Computed values

Crystal & Symmetry & Case & experiment & Method & Remark & Result \\
\hline
CGaMo$_2$ & No. 187 & - & - & HSE03 & - & electronic DOS in a window of about ±0.2 eV centered on the Fermi energy 0.434 states/eV per atom; avg. Fermi velocity v$_F$ 4.663 10⁵ m/s \\
L12-ordered Fe$_3$Pt & - & (110) plane strained biaxially by -1.2% & unstrained Fe3Pt (Pm-3m): ordered moment = 2.7 μB (for Fe) & HSE06 hybrid DFT & - & electronic DOS in a window of about ±0.2 eV centered on the Fermi energy 0.310 states/eV per atom; DOS spin polarization near E$_F$ -38.02 %; max. atomic spin moment m$_s$ 3.347 μ_B \\
CoNi$_2$PtSi$_2$ & No. 99 & with the lattice vectors of PtPdNi$_2$Si$_2$ & - & rev-vdW-DF2 & - & electronic DOS in a window of about ±0.2 eV centered on the Fermi energy 0.656 states/eV per atom; DOS spin polarization near E$_F$ -14.51 %; max. atomic spin moment m$_s$ 0.115 μ_B \\
LuNi$_2$Si$_2$ & No. 139 & - & - & vdW-DF-cx & - & electronic DOS in a window of about ±0.2 eV centered on the Fermi energy 0.615 states/eV per atom \\
B$_4$LuY$_3$ & No. 8 & (001) plane strained biaxially by +1.6% & - & MS-B86bl & doubtful: the cell isn't fully relaxed & electronic DOS in a window of about ±0.2 eV centered on the Fermi energy 0.630 states/eV per atom; strain energy per atom 5.695 meV per atom; average in-plane stress (tensile positive) 3.226 GPa \\
NbPtRu$_2$ & No. 123 & - & - & HSE06 hybrid DFT & - & electronic DOS in a window of about ±0.2 eV centered on the Fermi energy 0.474 states/eV per atom; avg. Fermi velocity v$_F$ 6.595 10⁵ m/s \\
Mo$_3$W$_2$ & No. 166 & - & - & r2SCAN meta-GGA & - & electronic DOS in a window of about ±0.2 eV centered on the Fermi energy 0.483 states/eV per atom \\
AlGaNSb & No. 115 & - & - & LAK & - & electronic DOS in a window of about ±0.2 eV centered on the Fermi energy 0.287 states/eV per atom \\
Cd$_3$GeN & No. 221 & - & - & HSE06 hybrid DFT & - & electronic DOS in a window of about ±0.2 eV centered on the Fermi energy 0.408 states/eV per atom \\
Ti2Ru4AgAl3 & P4mm & - & - & DFT (PBEsol) & - & electronic DOS in a window of about ±0.2 eV centered on the Fermi energy 0.454 states/eV per atom; G$_{Hill}$ 89.13 GPa; E$_{VRH}$ 230.2 GPa; single-crystal elastic constant C11 332.7 GPa; single-crystal elastic constant C12 114.8 GPa; single-crystal elastic constant C13 136.6 GPa \\
AlCuRh$_2$ & No. 123 & - & - & DFT (PBEsol) & - & electronic DOS in a window of about ±0.2 eV centered on the Fermi energy 1.000 states/eV per atom; avg. Fermi velocity v$_F$ 2.859 10⁵ m/s; G$_{Hill}$ 88.41 GPa; E$_{VRH}$ 233.6 GPa; Drude ħω_p (rms average over x, y and z) 4.769 eV; in-plane Drude plasma frequency 4.588 eV \\
Hf$_2$SSe$_5$Zr & No. 156 & with the lattice vectors of ZrPt$_2$SSe$_5$ & - & DFT (PBEsol) & - & electronic DOS in a window of about ±0.2 eV centered on the Fermi energy 0.137 states/eV per atom \\